First-principles data

KLiTe (P4/nmm), -1.5% biaxial strain in the (001) plane by r2SCAN+D3(BJ) (remark: doubtful) → direction-averaged hole mass m_h (harmonic mean) 0.682 m_e
silicon (C2/m), +3.6% uniaxial strain along [100] by optB88-vdW → direction-averaged hole mass m_h (harmonic mean) 0.256 m_e [experiment: unstrained Si (phase not stated): hole mass = 0.16 m_e (lowest hole mass)]
InGa5Al2Te8 (P3m1) by PBE+D3(BJ) (remark: doubtful: the gap is so narrow that the bands may be inverted) → direction-averaged hole mass m_h (harmonic mean) 0.192 m_e
Sr3HfTi2O9 (P4/mmm) by r2SCAN+rVV10 (remark: doubtful) → direction-averaged hole mass m_h (harmonic mean) 1.267 m_e
tin(II) iodide (Pnma) by rev-vdW-DF2 → direction-averaged hole mass m_h (harmonic mean) 0.977 m_e
SrHfS3 (P4mm) by r²SCAN (remark: doubtful) → direction-averaged hole mass m_h (harmonic mean) 0.795 m_e
BaCaTi2O6 (I4mm), on the lattice of BaSrTi2O6 by PBE (remark: doubtful) → direction-averaged hole mass m_h (harmonic mean) 1.328 m_e
Al4Se3S (P3m1) by PBEsol+D3(BJ) → direction-averaged hole mass m_h (harmonic mean) 0.447 m_e
orthorhombic germanium monosulfide, +3.6% biaxial strain in the (100) plane, other dimensions held by LDA → direction-averaged hole mass m_h (harmonic mean) 0.439 m_e, strain-induced change in total energy 17.13 meV atom⁻¹, avg. in-plane stress (+ = tension) 3.919 GPa [experiment: unstrained GeS (orthorhombic layered, Pnma): hole mass = 2.44 m_e (along c, 77 K, ARPES)]
GeSi7C8 (P3m1), -0.75% uniaxial strain along [0001] by GFN1-xTB (tight binding) → direction-averaged hole mass m_h (harmonic mean) 1.107 m_e, strain-induced change in total energy 0.852 meV atom⁻¹, uniaxial stress σ (positive in tension) -3.205 GPa
Cd2HgF6 (Immm) by LDA (remark: doubtful) → direction-averaged hole mass m_h (harmonic mean) 4.556 m_e
orthorhombic silver sulfate, -3% biaxial strain in the (100) plane, other dimensions held by r²SCAN → direction-averaged hole mass m_h (harmonic mean) 1.313 m_e, strain-induced change in total energy 16.20 meV atom⁻¹, avg. in-plane stress (+ = tension) -6.281 GPa
Li7AgO4 (P-43m) by rSCAN → direction-averaged hole mass m_h (harmonic mean) 1.849 m_e
Bi2Al4O9 (Pbam), -1.5% biaxial strain in the (001) plane by PBEsol → direction-averaged hole mass m_h (harmonic mean) 1.895 m_e, strain-induced change in total energy 4.415 meV atom⁻¹, avg. in-plane stress (+ = tension) -3.711 GPa
24R-silicon carbide, at 8 GPa by PBE → direction-averaged hole mass m_h (harmonic mean) 0.633 m_e [experiment: SiC (6H, P63mc): hole mass = 1 m_e (p-type, Hall measurements)]
YGa2Al3N6 (P3m1) by r²SCAN → direction-averaged hole mass m_h (harmonic mean) 0.858 m_e